Simulation summary

Formula	Space group	Case	experiment	Method	Remark	Result
orthorhombic Tl₂PdF₃Br	Amm2, #38	under +6.75% shear between [001] and [100]	-	r2SCAN	-	energy relative to the unstrained cell 2.371 meV/atom; shear stress 0.508 GPa
monoclinic C₁₆H₁₁BrO	P2₁/c, #14	pressurized to 1 GPa	C16H11BrO (P21/c) at ambient pressure: volume 10.64 Å³/atom (153 K, diffraction)	r2SCAN+D3(BJ)-ATM	-	volume 10 Å³/atom
Co2AlPb2	P-3m1	-	-	PBEsol	-	elastic constant C33 60.00 GPa; elastic constant C44 10.16 GPa; Poisson's ratio (Hill average) 0.342
rhombohedral KCdN₃O₆	R3, #146	-	-	PBEsol	-	formation energy -0.7 eV/atom
Heusler Co₂MnGa	-	-2.4% uniaxial deformation along [110]	unstrained Co2MnGa (cubic Heusler, Fm-3m): saturation moment per atom 1.01 μB	PBEsol	-	net magnetic moment 1.0 μB/atom
SrCu3Ge4O12	Im-3	-	-	revTPSS	doubtful	mean electron effective mass 4.49 m_e
langasite-type Sr₃Fe₃Si₂NbO₁₄	-	moments aligned in the same direction	-	r2SCAN	-	net magnetic moment 0.7 μB/atom
tetragonal TiFeN	P4/nmm, #129	moments aligned in the same direction	-	sX-LDA	-	net magnetic moment 1.0 μB/atom
monoclinic YSc₂Al₂N₅	C2/m, #12	-	-	PBEsol	-	volume 11 Å³/atom
rhombohedral GaBN₂	R3m, #160	-	-	optB88-vdW	-	hole mass (harmonic mean over directions) 0.566 m_e; shear modulus (Hill average) 124.7 GPa; Young's modulus (Hill average) 315.8 GPa; elastic constant C11 352.2 GPa; elastic constant C12 168.2 GPa
orthorhombic Cd₄Zn₄Se₇Te	Pmm2, #25	under +4.5% shear between [001] and [100]	-	MS0	-	calculated smallest direct gap 0.966 eV
AlVO4	Cmcm	-	-	SevenNet-l3i5 (machine-learned potential)	-	shear modulus (Hill average) 54.91 GPa; Young's modulus (Hill average) 138.7 GPa; Poisson's ratio (Hill average) 0.263; longitudinal speed of sound in a polycrystal 7.016 km/s; transverse speed of sound in a polycrystal 3.976 km/s; elastic Debye temperature 586.4 K
tetragonal BaSnCl₄	P4/mmm, #123	-	-	PET-MAD-S 1.6 (machine-learned potential)	-	elastic constant C44 5.76 GPa; Poisson's ratio (Hill average) 0.367; longitudinal speed of sound in a polycrystal 3.804 km/s; transverse speed of sound in a polycrystal 1.744 km/s; elastic Debye temperature 188.3 K
trigonal MgHg₂SSe₂	P3m1, #156	-	-	PBEsol	-	formation energy -0.5 eV/atom
tetragonal CaPbMo₂O₈	I4̄, #82	-	-	HSE06	-	calculated smallest direct gap 4.108 eV; hole mass (harmonic mean over directions) 1.766 m_e; median energy of the optical transitions 8.332 eV
rhombohedral Sr₃In₂O₄Te₂	R3̄m, #166	-	-	rVV10	-	density 5.864 g/cm³; mean distance to the nearest neighbour 2.683 Å; lattice constant a 3.656 Å; lattice constant c 59.57 Å; mean distance from the In site to its 6 nearest neighbours 3.048 Å